First-principles data

DFT (r2SCAN) gives Hf<sub>4</sub>Sn<sub>2</sub>SiGeO<sub>16</sub> (space group P-4m2) an electron effective mass of 0.51 m_e.
DFT (PBEsol) predicts that a (100) slab of alpha-NbPd<sub>3</sub> (7.8 Å thick) has a mean distance to the nearest neighbour of 2.647 Å, a distance between the film's outermost nuclei of 5.837 Å and a shortest distance between two atoms of 2.629 Å.
DFT (PBE) gives a (010) slab of Fe<sub>2</sub>Ni<sub>3</sub>Al<sub>5</sub> (space group C2/m) (7.9 Å thick) (remark: doubtful) a density of states within about 0.2 eV of the Fermi level of 0.798 states/eV per atom.
DFT (r2SCAN) predicts that CoRuSi<sub>4</sub> (space group P4/mmm) (remark: doubtful: the cell and its end members may not have kept one structure) has an energy of mixing from CoSi2 and RuSi2 in the Fm-3m structure of -19.00 meV/atom.
In the lab, Ru (hcp, P63/mmc) shows a work function of 4.52 eV (photoelectric). DFT (PBE) gives the (111) surface of Ru (space group Fm-3m) (8.7 Å film) a work function of 4.93 eV.
PBE+D3 predicts that a (10-11) slab of hexagonal La<sub>2</sub>O<sub>3</sub> (8.9 Å thick) has an ionization potential of 2.16 eV.
As measured, HfC (phase not stated) has a mean surface energy of 1.825 J/m² (1773 K, multiphase equilibrium). DFT (r2SCAN) predicts that a (0001) slab of HfC (space group P6<sub>3</sub>/mmc) (4.6 Å thick) has a surface energy of 1.69 J/m2.
DFT (PBEsol) gives Sc<sub>4</sub>CN<sub>3</sub> (space group Pm-3m) a volume of 11.5 Å³/atom.
DFT (PBEsol) predicts that Ni<sub>2</sub>GeSi (space group Pmm2) has a volume of 12.1 Å³/atom.
PBE+D3(BJ) predicts that a two-dimensional (2D) nanosheet of WSSe (space group P-3m1) (2 layers thick) has a mean distance to the nearest neighbour of 2.453 Å, a height between the outermost atoms of 9.445 Å and a mean spacing of the layers of 6.127 Å.
DFT (PBE) predicts that Fe<sub>i</sub><sup>0</sup> in BiFe<sub>2</sub>AlO<sub>6</sub> (space group R3) (40 atoms/cell) (remark: doubtful: the moment doesn't fit the electron count, so bands are partly filled on this k-mesh) has a net spin moment of the cell of 2.435 μB and a largest spin moment on one atom of 3.717 μB.
DFT (PBEsol) predicts that I<sub>S</sub> (site 3 of 5) in Cd<sub>8</sub>S<sub>5</sub>Se<sub>3</sub> (space group P3m1) (1 out of 15) has a substitution energy of 0.93 eV.
PBE+D3(BJ) gives a sheet of BiSb5Se9 (remark: doubtful: it includes the strain energy of another functional's geometry) a formation energy of -0.21 eV/atom.
PET-OMAD-S+D3(BJ) (machine-learned potential) predicts that a sheet of Sn2S3Se (space group C2/m) (1 layer) has a cleavage energy of 0.50 J/m2.
DFT (PBEsol) gives a neutral N vacancy (site 2 of 3) in Hf3Zr2N5 (space group Immm) (30-atom cell) a mean outward shift of the defect site's first shell of neighbours of 0.041 Å and a largest shift of a host atom of 0.050 Å.
DFT (PBE) gives v<sub>Al</sub><sup>0</sup> (next to 6 Al, 1 Co and 7 Ir) in Ir<sub>5</sub>CoAl<sub>6</sub> (space group Cmmm) (36 atoms/cell) a density of states within about 0.4 eV of the Fermi level of 0.208 states/eV per atom, a net spin moment of the cell of 0.000 μB and a largest spin moment on one atom of 0.000 μB.
DFT (PBEsol) gives Cd<sub>4</sub>TeSe<sub>3</sub> (space group Pm-3m) (remark: doubtful) a density of states within about 0.4 eV of the Fermi level of 0.234 states/eV per atom.
In experiments on bulk GeSe2 (P21/c), the band gap is 2.74 eV (at an unstated temperature). DFT (PBEsol) gives the (110) surface of cristobalite-like GeSe2 (space group I-42d) (6.1 Å film) a computed smallest direct gap of 1.466 eV.
PBE+U gives TiV3O8 (space group P2/m) a density of states within about 0.4 eV of the Fermi level of 0.311 states/eV per atom, a spin polarisation near the Fermi level of 100 % and a largest spin moment on one atom of 1.370 μB.
DFT (r2SCAN) predicts that As substituting for Sn (site 2 of 2) in SnGe4 (space group Cm) (1 in 6) has a density of states within about 0.4 eV of the Fermi level of 0.120 states/eV per atom.
DFT (LDA) gives Ge<sub>Te</sub><sup>0</sup> in Ge<sub>4</sub>SSe<sub>2</sub>Te (space group Pm) (pure-element reservoirs, 32-atom supercell) (remark: doubtful: it includes the strain energy of another functional's geometry) a formation energy of 1.55 eV.
DFT (PBE) gives YScAl2N4 (space group R-3m) an electron effective mass of 0.33 m_e.
DFT (PBEsol) predicts that Ga<sub>Si</sub> in LaCuSi (space group P6<sub>3</sub>/mmc) (1 out of 8) has a density of states within about 0.4 eV of the Fermi level of 0.702 states/eV per atom.
DFT (r2SCAN) gives WPtPd (space group Imm2) (remark: doubtful: it includes the strain energy of another functional's geometry) a formation energy of -0.22 eV/atom.